{"formula": "HfTeSe4", "sg": "P2/m", "case": "2D slab, 3 monolayers", "xc": "LAK", "average electron effective mass [m_e]": 0.18}
{"formula": "GaAl2N3", "sg": "I-4m2", "xc": "LDA (VWN)", "calculated Eg (direct) [eV]": 3.271, "experiment": "GaAl2N3 (alloy, P63mc): band gap = 4.87 eV (film, optical transmittance and reflectance)"}
{"formula": "SrTa4O11", "sg": "P6322", "case": "vanadium at the tantalum position (site 2 of 2), sublattice concentration 1/8", "xc": "mBEEF", "remark": "doubtful: it includes the strain energy of another functional's geometry", "substitution energy E_sub [eV]": 2.57}
{"formula": "MnNi2Al4", "sg": "R-3m", "xc": "DFT-PBEsol", "N(E) within ~0.4 eV of EF [states/eV per atom]": 0.561, "spin polarization P close to the Fermi level [%]": -53.71, "maximum local spin moment [μB]": 1.852}
{"formula": "ordered InAs0.5Sb0.5", "sg": "Pm", "case": "neutral missing indium atom (V_In) (site 3 of 6), 24-atom simulation cell, with respect to the elemental phases", "xc": "TM", "remark": "doubtful: it includes the strain energy of another functional's geometry", "E_form [eV]": 2.31}
{"formula": "NbSe2Cl2", "sg": "P-1", "case": "W substituting for Nb, 1 in 6", "xc": "PBEsol+DMFT", "maximum long-time d-shell magnetic moment in the paramagnetic phase [μB]": 0.065, "max. instantaneous d moment [μB]": 1.582}
{"formula": "Mg4CuGa(001) surface", "sg": "C2/c", "case": "9.5-Å-thick slab", "xc": "LDA (VWN)", "N(E) within ~0.2 eV of EF [states/eV per atom]": 0.429}
{"formula": "Fe7B3", "sg": "P63mc", "case": "neutral interstitial carbon (C_i), Fe-rich case, periodic cell with 40 atoms", "xc": "OFR2", "remark": "doubtful: it includes the strain energy of another functional's geometry", "E_form [eV]": 0.74}
{"formula": "Sn7Ge4Si", "sg": "P3m1", "case": "neutral silicon-on-germanium antisite defect (Si_Ge) (site 1 of 4), cell size N_atoms = 36", "xc": "DFT-r2SCAN", "average outward displacement of the defect's nearest neighbors [Å]": -0.049, "largest displacement of a host atom [Å]": 0.051}
{"formula": "Rh4SiP", "sg": "R-3m", "case": "Cl substituting for P, 1 in 4", "xc": "DFT-r2SCAN", "N(E) within ~0.4 eV of EF [states/eV per atom]": 0.471}
{"formula": "Ca6Ta6W2N15Cl", "sg": "R3m", "xc": "DFT (LDA)", "N(E) within ~0.4 eV of EF [states/eV per atom]": 0.381}
{"formula": "SnMoS3Se", "sg": "C2/m", "case": "2D slab, 1 monolayer", "xc": "r2SCAN+rVV10", "remark": "doubtful", "work function Φ [eV]": 5.79}